We ran DFT (PBE) on β-silver iodide (space group P6_3mc) and found that its ε(0) is 7.3. Experimentally, it has a static permittivity of 7 (β, wurtzite).
We ran DFT (PBE) on ZnTe (space group F-43m) (remark: doubtful) and found that its ε(0) is 12.1. When ZnTe (F-43m) is measured, the static permittivity is 10.3 (zincblende).
When AlBN2 (space group P-4m2) (biaxially strained by +2% in the (100) plane) is calculated with DFT (PBE), the ε(0) is 11.5.
When Mg2Zn2S3Se (space group P3m1) (+1.6% biaxial strain in the (0001) plane, other dimensions held) is calculated with DFT (PBEsol), the ε(0) is 8.5.
We ran DFT (PBEsol) on MgZnO2 (space group R3m) (under biaxial strain of +2.4% in the (0001) plane, other dimensions fixed) and found that its ε(0) is 8.4.
We ran PBE+D3(BJ) on SeS2 (space group C2) (+1% biaxial strain in the (010) plane) and found that its ε(0) is 10.0.
We ran DFT (PBE) on LiBGeO4 (space group I-4) (+1.5% shear strain between [110] and [001]) and found that its ε(0) is 6.7. When unstrained LiBGeO4 (I-4) is measured, the static permittivity is 6.28 (polycrystal, 97% dense, Hakki-Coleman microwave resonator).
When Sn3SiO8 (space group R-3) is calculated with DFT (PBE) (remark: doubtful), the ε(0) is 27.6.
We ran PBE+D3(BJ) on 1T-SnSSe (external pressure of 2 GPa) (remark: doubtful) and found that its ε(0) is 19.9.
When anatase (titanium dioxide) is calculated with DFT (PBEsol), the ε(0) is 48.6. Experiment gives it a static permittivity of 31 (anatase).
When calcium nitride bromide (space group R-3m) is calculated with DFT (PBEsol), the ε(0) is 13.6.
We ran DFT (PBE) on B1 magnesium oxide (biaxially strained by +1.2% in the (001) plane) and found that its ε(0) is 11.5. Experimentally, unstrained MgO (cubic, Fm-3m) has a static permittivity of 9.6.
We ran DFT (PBEsol) on InAl2P3 (space group P3m1) (-3.6% biaxial strain in the (0001) plane) and found that its ε(0) is 11.2.
When tetragonal barium titanate (space group P4mm) (biaxially strained by -2% in the (001) plane) is calculated with DFT (PBEsol), the ε(0) is 69.4. Experiment gives unstrained BaTiO3 (P4mm) a static permittivity of 1700 (poled ceramic).
When Mg2C (space group Fm-3m) (-3.6% uniaxial strain along [001], other dimensions held) is calculated with DFT (PBEsol), the ε(0) is 15.5.
We ran DFT (PBEsol) on CdRh2O4 (space group Fd-3m) (remark: doubtful) and found that its ε(0) is 13.1.